First-principles data

When Heusler TmPd2In is calculated with r2SCAN, the average volume per atom is 18.7 Å3/atom.
When ZrTa4B10 (Cmmm) is calculated with r2SCAN, the average volume per atom is 9.3 Å3/atom.
When AlWN3 (Cc) is calculated with r2SCAN, the average volume per atom is 16.0 Å3/atom.
We ran r2SCAN on Zr2InGa5 (I4/mmm) and found that its average volume per atom is 18.0 Å3/atom.
We ran r2SCAN on VCrSi4 (P6422) and found that its average volume per atom is 12.1 Å3/atom.
When Na2CaMg (P4mm) is calculated with r2SCAN, the average volume per atom is 34.4 Å3/atom.
Experiment gives Mg2Ga (P-62c) a volume of 20.15 Å³/atom (diffraction). We ran r2SCAN on Mg2Ga (I4/mcm) and found that its average volume per atom is 20.3 Å3/atom.
We ran PBE on NaLiCaI4 (P2/m) and found that its average volume per atom is 36.7 Å3/atom.
Experimentally, CsAlO2 (Fd-3m) has a volume of 16.60 Å³/atom (diffraction). We ran r2SCAN on CsAlO2 (Fd-3m) and found that its average volume per atom is 16.8 Å3/atom.
In experiments on K2CdO2 (Pbcn), the volume is 19.20 Å³/atom (diffraction). We ran r2SCAN on K2CdO2 (I4/mmm) and found that its average volume per atom is 21.2 Å3/atom.
When BaLuInTe4 (Pmc21) is calculated with r²SCAN+rVV10, the average volume per atom is 33.6 Å3/atom.
As measured, GeSe (Pnma) has a volume of 22.91 Å³/atom (diffraction). We ran r²SCAN+rVV10 on GeSe (R-3m) and found that its average volume per atom is 23.7 Å3/atom.
When Ir2ZrGa (Fm-3m) is calculated with r2SCAN, the average volume per atom is 16.0 Å3/atom.
We ran r2SCAN on Ra5Sc4O11 (I4/mmm) and found that its average volume per atom is 17.2 Å3/atom.
We ran PBE on KTh4Si5 (Cmcm) and found that its average volume per atom is 25.5 Å3/atom.
We ran r²SCAN+rVV10 on Ba2Ag6S5 (P-1) and found that its average volume per atom is 22.8 Å3/atom.
Measurements on BiSCl (Pnma) find a volume of 25.79 Å³/atom (diffraction). We ran r²SCAN+rVV10 on demicheleite-(Cl) (BiSCl) (Pnma) and found that its average volume per atom is 25.7 Å3/atom.
We ran r²SCAN+rVV10 on HfS3 (P21/m) and found that its average volume per atom is 20.4 Å3/atom.
When KRh2As2 (I4/mmm) is calculated with PBE, the average volume per atom is 22.0 Å3/atom.
We ran r²SCAN+rVV10 on CsAgCu2S2 (C2/m) and found that its average volume per atom is 27.3 Å3/atom.
We ran r²SCAN+rVV10 on Ce(NH2)N (P21) (no spin) and found that its average volume per atom is 10.2 Å3/atom.
When Rb3Cu3As2 (I-43m) is calculated with r²SCAN+rVV10, the average volume per atom is 27.0 Å3/atom.
When Tl3NbSe4 (I-43m) is calculated with r²SCAN+rVV10, the average volume per atom is 30.3 Å3/atom.
Experimentally, BaMg4Si3 (P4/mmm) has a volume of 22.90 Å³/atom (293 K, diffraction). We ran r2SCAN on BaMg4Si3 (P4/mmm) and found that its average volume per atom is 22.8 Å3/atom.